Calculated properties

| Crystal | Space group | Case | Method | Remark | Result | measured |
|---|---|---|---|---|---|---|
| FeSeS | #31 | - | vdW-DF-C09 | - | hole mass (harmonic mean over directions) 0.859 m_e | - |
| CaTiO3 | R-3 | - | r2SCAN+D3(BJ)-ATM | - | volume 12.0 Å³/atom | CaTiO3 (Pnma): volume = 11.17 Å³/atom (diffraction) |
| MgV2Te4 | #12 | - | MACE-MPA-0 (machine-learned potential) | - | lowest optical phonon at the zone centre (negative if imaginary) 67.93 cm⁻¹ | - |
| HfTa2Cu | #123 | - | hybrid DFT (HSE06) | - | density of states within about 0.4 eV of the Fermi level 0.776 states/eV per atom; highest zone-centre vibration of the computed cell 182.3 cm⁻¹ | - |
| Mg2BeP2 | #156 | - | PET-OMAD-S (machine-learned potential) | - | shear modulus (Hill average) 28.11 GPa; Young's modulus (Hill average) 73.01 GPa; elastic constant C11 110.3 GPa; elastic constant C12 18.24 GPa; elastic constant C13 47.53 GPa; elastic constant C33 98.78 GPa | - |
| SrAcInO4 | #107 | - | SevenNet-0+D3(BJ) (machine-learned potential) | - | formation energy -2.61 eV/atom | - |
| ordered Sc0.5Ga0.5N | #1 | - | DFT (r2SCAN) | - | density 4.601 g/cm³; mean distance to the nearest neighbour 1.990 Å; lattice constant a 5.727 Å; lattice constant b 5.732 Å; lattice constant c 5.751 Å; mean distance from Ga to its 4 nearest neighbours 1.977 Å | - |
| Zr2Ge | #140 | - | DFT (PBEsol) | doubtful: two programs disagree under PBEsol | resistivity from phonons at 300 K (in the basal plane) 31.23 μΩ cm; resistivity from phonons at 300 K (along c) 11.80 μΩ cm; electron-phonon coupling constant λ 0.221 | - |
| CeFeGe3 | I4mm | -1% uniaxial strain along [001] | CHGNet 0.3.0 (machine-learned potential) | - | energy relative to the unstrained cell 0.274 meV/atom; uniaxial stress, positive in tension -0.458 GPa | - |
| ordered Mg0.75Hg0.25Se | #215 | - | DFT (PBEsol) | - | elastic constant C44 21.53 GPa; Poisson's ratio (Hill average) 0.363; longitudinal speed of sound in a polycrystal 3.861 km/s | - |
| ordered Zr2Ge0.5Si0.5 | #97 | - | SCAN+rVV10 | doubtful: it includes the strain energy of another functional's geometry | formation energy -0.85 eV/atom | - |
| RbLiGeF6 | #149 | - | DFT (r2SCAN) | - | static dielectric constant 4.8 | - |
| WV5N3 | #156 | - | MACE-MPA-0 (machine-learned potential) | - | formation energy -0.73 eV/atom | - |
| AlBAsSb | #25 | uniaxially strained by +3% along [001] | PET-OMat-S (machine-learned potential) | - | energy relative to the unstrained cell 5.535 meV/atom; uniaxial stress, positive in tension 2.792 GPa | - |
| CdIrNiPb | #216 | - | hybrid DFT (HSE06) | without LO-TO splitting | highest zone-center phonon frequency 154 cm-1 | - |
| Ba2Sn3O8 | C2/m | +0.75% biaxial strain in the (001) plane | hybrid DFT (HSE06) | - | lowest optical phonon at the zone centre (negative if imaginary) 97.55 cm⁻¹ | - |
| MoFe3Si2 | #123 | uniaxially strained by -0.8% along [001] | HISS | - | density of states within about 0.2 eV of the Fermi level 0.254 states/eV per atom | - |
| Mg5PdSn | #123 | - | PET-OMat-S (machine-learned potential) | - | volume 21.6 Å³/atom | - |
| Ag4Zn | #71 | - | BEEF-vdW | - | lowest optical phonon at the zone centre (negative if imaginary) 38.69 cm⁻¹ | - |
| BaIn2TeSe3 | C2 | -3% biaxial strain in the (100) plane | hybrid DFT (HSE06) | - | theoretical band gap 2.36 eV | - |
| ordered Mo0.25W0.75 | #123 | - | DFT (PBEsol) | - | resistivity times mean free path, ρλ (in the basal plane) 8.232 10⁻¹⁶ Ω m²; resistivity times mean free path, ρλ (along c) 8.367 10⁻¹⁶ Ω m² | - |
| CsGaTe2 | #2 | - | DD-RSH-CAM | - | theoretical band gap 2.82 eV | - |
| LaN2 | #139 | - | DFT (r2SCAN) | - | formation energy -0.99 eV/atom | - |
| Mg2HgSTe2 | #44 | - | DFT (PBEsol) | - | volume 30.1 Å³/atom | - |